Crystal; Space group; Case; observed; Method; Remark; Result
Sr2RuCdO6; C2/m; -; -; MACE-MPA-0 (machine-learned potential); -; volume 14.0 Å³ per atom
MoRh; P4/mmm, No. 123; -; -; r2SCAN; -; volume 14.5 Å³ per atom
In₃Al₂P₂Sb₃; R3m, No. 160; -; -; PBEsol; without LO-TO splitting; top optical phonon 402 cm⁻¹
argutite (GeO₂); -; uniaxial strain ε = +2% along [110]; unstrained GeO2 (P42/mnm): volume 9.26 Å³/atom (diffraction); rigid-ion Morse (force field); -; volume 9.5 Å³ per atom
RbF₂; I4/mmm, No. 139; uniaxial strain ε = +2% along [100]; -; PBEsol; -; volume 18.7 Å³ per atom
Hf₂ZrTiS₄Se₄; C2/m, No. 12; -; -; PET-OMat-S+D3(BJ) (machine-learned potential); -; energy of formation -1.44 eV per atom
NaMoCl₆; R3̄, No. 148; -; -; vdW-DF; -; energy of formation -1.52 eV per atom
ZrSi₂C₃; Imm2, No. 44; (100) in-plane biaxial strain of -2.4%; -; PBEsol; -; lowest optical phonon at the zone centre (negative if imaginary) 173.2 cm⁻¹
YHfTaO6; P42nm; -; -; MACE-MPA-0+D3(BJ) (machine-learned potential); -; bulk modulus 198 GPa
KAlF₂Cl₂; P4/mmm, No. 123; -; -; PBEsol; -; volume 18.1 Å³ per atom
CdAg3; P-6m2; -; -; r2SCAN; -; calculated band gap 0.00 eV
Au₃Zn; P6̄m2, No. 187; -; -; PBEsol; -; "lowest optical phonon at the zone centre (negative if imaginary) 41.57 cm⁻¹; resistivity from phonons at 300 K (in the basal plane) 7.543 μΩ cm; resistivity from phonons at 300 K (along c) 7.557 μΩ cm; electron-phonon coupling constant λ 0.387; electrons' mean free path at 300 K 14.28 nm"
Pb₄SnS₃Se₂; I4mm, No. 107; -; -; TASK; -; hole mass (harmonic mean over directions) 0.188 m_e
Ti₃NbIr₂; Cmmm, No. 65; -; -; HISS; -; calculated band gap 0.00 eV
Nb₃Au₂; I4/mmm, No. 139; (001) in-plane biaxial strain of +2.4%; -; HSE06; -; calculated band gap 0.00 eV
CaMgLaAg; P4mm, No. 99; -; -; r2SCAN+SOC; -; energy of formation -0.19 eV per atom